First-principles data

When Mn1 Se4 Y2 (Fd3̄m, #227) (at the lattice parameters of Y₂ZnSe₄) is calculated with GGA-PBE, the highest spin magnetic moment among all atomic sites is 4.271 μ_B.
When Cl5 Cs3 Tl2 (P4/mmm, #123) is calculated with GGA-PBE, the density is 4.812 g/cm^3, the ⟨dNN⟩ is 3.510 angstrom, the unit cell dimension a is 4.079 angstrom, the lattice constant c is 20.42 angstrom and the ⟨d⟩ from the Tl site to its 8 NNs is 3.460 angstrom.
When ordered Cs₀.₅Rb₀.₅F (R3̄m, #166) is calculated with GGA-PBE, the isotropic shear modulus μ (Hill approximation) is 11.36 GPa, the modulus of elasticity (Hill average) is 29.22 GPa, the C11 is 37.00 GPa, the C12 is 14.52 GPa and the C13 is 16.68 GPa.
When Hf2 N5 Nb1 Zr2 (I4/mmm, #139) ((110) plane strained biaxially by +2%) is calculated with PET-OMat-S (machine-learned potential), the atomic volume is 12 Å3/atom.
When Ag2 K1 P1 S4 (I4̄2m, #121) (+3% (100) biaxial strain, out-of-plane dimension fixed) is calculated with GGA-PBEsol, the ⟨dNN⟩ is 2.328 angstrom, the d_min(Ag–first shell) is 2.537 angstrom and the longest Ag–neighbour distance in the first coordination sphere is 2.662 angstrom.
We ran SevenNet-l3i5 (machine-learned potential) on Ir2 Mg1 Sn1 (Fm3̄m, #225) and found that its atomic volume is 16 Å3/atom.
When B2 N3 Sb1 (P6₃/mmc, #194) is calculated with r2SCAN+rVV10, the D(E) averaged from about 0.4 eV below to about 0.4 eV above EF is 0.411 states/eV per atom.
We ran TPSS on ordered CdS₀.₈Se₀.₂ (Imm2, #44) (remark: doubtful: it includes the strain energy of another functional's geometry) and found that its E_form is -0.6 eV/atom.
When LaLuO3 (P3m1) is calculated with MACE-MPA-0+D3(BJ) (machine-learned potential), the C11 is 181.8 GPa, the C12 is 159.7 GPa, the C13 is 85.83 GPa, the C33 is 169.9 GPa and the C44 is 60.09 GPa.
We ran rev-vdW-DF2 on Mo2 Nb1 S8 W1 (Pmm2, #25) (uniaxial strain ∥ [100]: +1.6%) and found that its unit cell dimension a is 3.263 angstrom, its b lattice parameter is 12.14 angstrom, its lattice constant c is 5.543 angstrom, its density is 5.482 g/cm^3, its ⟨dNN⟩ is 2.419 angstrom and its d_min(Nb–first shell) is 2.450 angstrom.
When Heusler VNi2Sn (Fm-3m) is calculated with GGA-PBE (remark: not the ground state), the density is 8.611 g/cm^3, the ⟨dNN⟩ is 2.620 angstrom, the unit cell dimension a is 6.050 angstrom and the ⟨d⟩ from the V site to its 8 NNs is 2.620 angstrom. When it is measured, a = 6.035 Å (diffraction).
When fluorite-type PtGa₂ (Fm3̄m, #225) is calculated with PET-OMat-S (machine-learned potential), the isotropic shear modulus μ (Hill approximation) is 19.68 GPa, the modulus of elasticity (Hill average) is 55.13 GPa, the C11 is 114.2 GPa, the C12 is 81.93 GPa and the C44 is 22.46 GPa.
We ran GGA-PBEsol on Hf3NbO8 (P-4m2) and found that its atomic volume is 11 Å3/atom.
We ran PBE0@PBE on BC8 C ((110) plane strained biaxially by -1.2%) and found that its computed min. direct gap is 4.212 eV. When unstrained C (Fd-3m) is measured, the smallest direct gap is 7.3 eV (ultraviolet reflectance with Kramers-Kronig analysis).
We ran r2SCAN+rVV10 on Al1 Ba2 O6 Ta1 (Fm3̄m, #225) (remark: without LO-TO splitting) and found that its top zone-centre optical mode is 791 1/cm.
When Ba2CuO3 (Immm) is calculated with GGA-PBEsol, the density is 6.385 g/cm^3, the ⟨dNN⟩ is 2.186 angstrom, the unit cell dimension a is 3.783 angstrom, the b lattice parameter is 4.098 angstrom, the lattice constant c is 12.96 angstrom and the ⟨d⟩ from the Ba site to its 7 NNs is 2.740 angstrom.
When Bi2FeAlO6 (R3) is calculated with LAK (remark: not the ground state), the electron effective mass m* is 2.46 m₀.
We ran PET-OMAD-S (machine-learned potential) on cubic CsCdCl₃ (remark: without LO-TO splitting) and found that its top zone-centre optical mode is 234 1/cm.
When Ge2N2O (Cmc21) (-0.5% biaxial strain in the (001) plane) is calculated with PET-MAD-S 1.6 (machine-learned potential), the atomic volume is 14 Å3/atom. Experimentally, unstrained Ge2N2O (Cmc21) has a volume of 13.68 Å³/atom (diffraction).
We ran GGA-PBEsol on ordered Cd₀.₅Hg₀.₅Te (P3m1, #156) (uniaxial strain ∥ [112̄0]: -0.5%) and found that its lowest ω_opt(Γ) (< 0 if imaginary) is 22.11 1/cm.
We ran PET-OMat-S (machine-learned potential) on Co1 Mn3 Ni4 (Cmmm, #65) ((001) plane strained biaxially by -1.6%) and found that its E_strain is 5.284 meV atom⁻¹ and its average in-plane normal stress (+ tensile, − compressive) is -4.461 GPa.
When ordered MoS₁.₂₅Se₀.₇₅ (Cm, #8) ((100) plane strained biaxially by -2.4%) is calculated with PET-MAD-S 1.6+D3(BJ) (machine-learned potential), the E_strain is 18.09 meV atom⁻¹ and the average in-plane normal stress (+ tensile, − compressive) is -6.432 GPa.
When ordered Sn₀.₅Si₀.₅O₂ (C2, #5) ((001) plane strained biaxially by -3%) is calculated with MACE-MPA-0 (machine-learned potential), the atomic volume is 18 Å3/atom.
When O13 Pb4 Sn2 Ta2 (Imm2, #44) is calculated with GGA-PBEsol, the harmonic average of the effective mass of holes over crystal directions is 1.236 m₀.
When WSTe (R3m) is calculated with HSE06@PBE, the computed min. direct gap is 2.209 eV.
When P3Sb (Pm) is calculated with PET-OMat-S (machine-learned potential) (remark: doubtful: it relaxed to a cell whose proportions differ from the given one's by over 8%), the isotropic shear modulus μ (Hill approximation) is 20.24 GPa, the modulus of elasticity (Hill average) is 50.86 GPa, the Poisson's ratio (Voigt–Reuss–Hill average) is 0.257, the longitudinal acoustic velocity (polycrystalline average) is 3.899 km/s, the transverse elastic wave velocity in the polycrystal is 2.231 km/s and the Debye temperature derived from elastic moduli is 263.7 K.
When wurtzite Si₀.₅Ge₀.₅ (P6₃mc, #186) (uniaxial strain ∥ [112̄0]: +1.2%) is calculated with GGA-PBEsol, the lowest ω_opt(Γ) (< 0 if imaginary) is 66.95 1/cm.
We ran r²SCAN on Pb1 S1 Sn1 Te1 (R3m, #160) ((112̄0) plane strained biaxially by +1.2%) and found that its computed band gap is 0.5 eV.
When P1 W1 (P6̄m2, #187) is calculated with LAK, the D(E) averaged from about 0.2 eV below to about 0.2 eV above EF is 0.364 states/eV per atom and the ⟨vF⟩ is 6.977 10⁵ m/s.
We ran GGA-PBE on LaAlTa2O8 (C2) and found that its electron effective mass m* is 0.94 m₀.
When ordered InTe₀.₅Se₀.₅ (R3m, #160) is calculated with DFT-LDA, the atomic volume is 31 Å3/atom.
We ran GGA-PBEsol on Co2 Ni3 Si10 (I4/mmm, #139) ((001) plane strained biaxially by -0.75%) and found that its ε⊥ (normal to the (001) plane) is 0.850 %.